In2TaTi3C2 (P3m1)
functional: OFR2
density of states within about 0.2 eV of the Fermi level: 0.370 states/eV per atom

RhAgCs2H6 (P-3m1)
functional: HISS
elastic constant C13: 0.11 GPa
elastic constant C33: 107.3 GPa
elastic constant C44: 2.59 GPa
Poisson's ratio (Hill average): 0.300

YSmO2Br2 (Imma), +1% biaxial strain in the (001) plane
functional: M05-2X
largest spin moment on one atom: 4.938 μB

TaTiBa2O6 (Fm-3m)
functional: MACE-MPA-0 (machine-learned potential)
remark: without LO-TO splitting
highest zone-center phonon: 625 cm-1

CdO (Fm-3m)
functional: LDA
volume: 12.6 Å³/atom
measured: volume 12.94 Å³/atom (diffraction)

Sr6Te5Se (C2/m)
functional: PET-OMAD-S (machine-learned potential)
shear modulus (Hill average): 21.37 GPa
Young's modulus (Hill average): 53.17 GPa
highest zone-centre vibration of the computed cell: 149.8 cm⁻¹
Poisson's ratio (Hill average): 0.244
longitudinal speed of sound in a polycrystal: 3.579 km/s
transverse speed of sound in a polycrystal: 2.083 km/s

PtRu3Lu2 (R-3m)
functional: r2SCAN
elastic constant C33: 302.4 GPa
elastic constant C44: 83.67 GPa
Poisson's ratio (Hill average): 0.335
longitudinal speed of sound in a polycrystal: 4.589 km/s
transverse speed of sound in a polycrystal: 2.284 km/s
elastic Debye temperature: 295.3 K

ordered GaAs0.25P0.25Sb0.5 (I-4), +0.5% uniaxial strain along [100]
functional: HSE06
lattice constant c: 11.63 Å
density: 5.206 g/cm³
mean distance to the nearest neighbour: 2.467 Å
shortest distance from Ga to its first shell of neighbours: 2.395 Å
longest distance from Ga to its first shell of neighbours: 2.649 Å
mean transverse strain: -0.147 %

CdRbCl3 (P6_3/mmc), +0.75% biaxial strain in the (10-10) plane
functional: r2SCAN
energy relative to the unstrained cell: 0.365 meV/atom
mean in-plane stress, positive in tension: 0.264 GPa

LaBa3 (Pmm2)
functional: r2SCAN
remark: doubtful
mean Fermi velocity: 2.100 10⁵ m/s

Al2ScSi (I4/mmm)
functional: PBEsol
elastic Debye temperature: 619.6 K

SnNb2O6 (C2/c)
functional: PBEsol
lowest optical phonon at the zone centre (negative if imaginary): 62.39 cm⁻¹
mean electronic relative permittivity: 6.983
long-wavelength refractive index (mean over directions): 2.643